Calculated properties

| compound | symmetry | case | theory | remark | volume [A^3/atom] | experiment |
|---|---|---|---|---|---|---|
| K2ZrWO6 | Fm-3m | - | PET-MAD-S 1.6 (machine-learned potential) | - | 13.1 | - |
| In6Al2O | Fm-3m | - | DFT (r2SCAN) | - | 22.6 | - |
| A15 Nb3Au | - | +3% biaxial strain in the (111) plane | HISS | - | 18.0 | unstrained Nb3Au (Pm-3n): volume = 17.66 Å³/atom (diffraction) |
| GeSi6C | R3m | at 10 GPa | DFT (LDA) | - | 16.4 | - |
| InGa2P2As | I-4m2 | at 3 GPa | GFN1-xTB (tight binding) | - | 22.8 | - |
| ordered In0.5Al0.25Ga0.25Se | Cm | - | PET-OMAD-S+D3(BJ) (machine-learned potential) | doubtful: it relaxed to a cell whose proportions differ from the given one's by over 8% | 23.7 | - |
| Bi2O2Te | I4/mmm | - | OFR2 | - | 19.9 | - |
| L12 MnNi3 | Pm-3m | - | DFT-PBEsol | - | 10.8 | volume = 11.60 Å³/atom (diffraction) |
| Ni2B | I4/mcm | -2% biaxial strain in the (001) plane | hybrid DFT (HSE06) | - | 8.3 | unstrained Ni2B (I4/mcm): volume = 8.82 Å³/atom (diffraction) |
| SiSSe | Cmmm | at 8 GPa | PET-MAD-S 1.6+D3(BJ) (machine-learned potential) | - | 19.6 | - |
| Ag2AuTlTiS4 | P-42m | - | DFT (r2SCAN) | - | 25.6 | - |
| SrMgSi | P4_2/mmc | - | SevenNet-0 (machine-learned potential) | - | 29.6 | - |
| HfZrPdZn | P4mm | - | DFT-PBEsol | - | 17.8 | - |
| ordered K0.5Rb0.5LiTe | P4mm | - | rev-vdW-DF2 | - | 30.8 | - |
| ordered AgI0.5Cl0.5 | P4/mmm | - | r2SCAN+D3(BJ) | - | 24.7 | - |
| ordered Si0.5Ge0.125Sn0.375 | P2 | -1.2% uniaxial strain along [001] | AM05 | - | 25.4 | - |
| ScGe2SbSe5 | Cm | - | r2SCAN+rVV10 | - | 24.8 | - |
| ordered Cd0.2Zn0.8O | R3m | +1% biaxial strain in the (0001) plane | MACE-MPA-0 (machine-learned potential) | - | 13.4 | - |
| LaCu2InO4 | P-3m1 | +3% biaxial strain in the (0001) plane | AM05 | - | 16.6 | - |
| K2NiF4-type Sr2VO4 | - | - | SevenNet-l3i5 (machine-learned potential) | - | 14.0 | volume = 13.22 Å³/atom (diffraction) |
| ThCr2Si2-type LaCo2P2 | - | - | MACE-MPA-0 (machine-learned potential) | - | 16.0 | - |
| MoPt4 | I4/m | - | hybrid DFT (HSE06) | - | 15.0 | - |
| SrCu | R-3m | - | DFT (r2SCAN) | - | 31.1 | - |
| CsYTe2 | P-3m1 | - | SCAN+rVV10 | - | 39.5 | - |
| In3N2As | P3m1 | - | OFR2 | - | 19.1 | - |
| MnAg2SnTe4 | I-42m | - | hybrid DFT (HSE06) | - | 33.4 | - |
| Rb2HfBr4I2 | C2/m | - | MS-PBEl | - | 44.1 | - |
| Zr2TiPd2In3 | Amm2 | - | hybrid DFT (HSE06) | doubtful: the cell isn't fully relaxed | 19.7 | - |
| LaCoP | I41md | +1.6% biaxial strain in the (001) plane | DFT (LDA) | - | 18.3 | - |
| Ru2NiAl3 | P-3m1 | at 5 GPa | PET-OMat-S (machine-learned potential) | - | 12.7 | - |
| Ir2Bi2SeS | P21 | - | DFT (r2SCAN) | - | 20.5 | - |
| ordered Ba0.2Sr0.8 | R-3m | - | AM05 | - | 51.3 | - |